* CoCuAl2 (#123): BLYP near-Fermi-level density of states (DOS, window half-width ≈ 0.2 eV) 0.413 states/eV per atom, Fermi velocity averaged over the Fermi surface 5.416 10⁵ m/s, spin polarization ratio near the Fermi energy -1.59 %, maximum atom-resolved spin moment 0.415 μB
* TaTi3Si4 (Pmmm), +4.5% biaxial strain in the (001) plane, other dimensions held: r2SCAN near-Fermi-level density of states (DOS, window half-width ≈ 0.2 eV) 0.588 states/eV per atom, elastic strain energy 47.72 meV per atom, mean in-plane stress (negative in compression) 10.73 GPa
* CoPd (#65), +2% uniaxial deformation along [001]: PBE near-Fermi-level density of states (DOS, window half-width ≈ 0.2 eV) 0.969 states/eV per atom, spin polarization ratio near the Fermi energy -75.49 %, maximum atom-resolved spin moment 1.985 μB [measured: unstrained CoPd (alloy, Fm-3m): ordered moment 2 μB (for Co, neutron diffuse scattering)]
* NbMo3C2N2 (Pmm2): PW91 near-Fermi-level density of states (DOS, window half-width ≈ 0.2 eV) 0.218 states/eV per atom
* SnGe3Te4 (#6): LDA near-Fermi-level density of states (DOS, window half-width ≈ 0.2 eV) 0.050 states/eV per atom
* HfNbCN (R3m), -1.5% uniaxial strain along [0001], other dimensions held: PBE near-Fermi-level density of states (DOS, window half-width ≈ 0.2 eV) 0.334 states/eV per atom, Fermi velocity averaged over the Fermi surface 6.649 10⁵ m/s, elastic strain energy 3.995 meV per atom, σ (uniaxial, tension positive) -7.082 GPa
* MnVO4 (#65), (001) plane strained biaxially by +1%: PBE near-Fermi-level density of states (DOS, window half-width ≈ 0.2 eV) 0.442 states/eV per atom, spin polarization ratio near the Fermi energy 6.96 %, maximum atom-resolved spin moment 2.829 μB, elastic strain energy 1.872 meV per atom, mean in-plane stress (negative in compression) 3.426 GPa
* CuPt-ordered Ga2AsSb (#160), (0001) plane strained biaxially by -1.5%: r2SCAN+D3(BJ) near-Fermi-level density of states (DOS, window half-width ≈ 0.2 eV) 0.009 states/eV per atom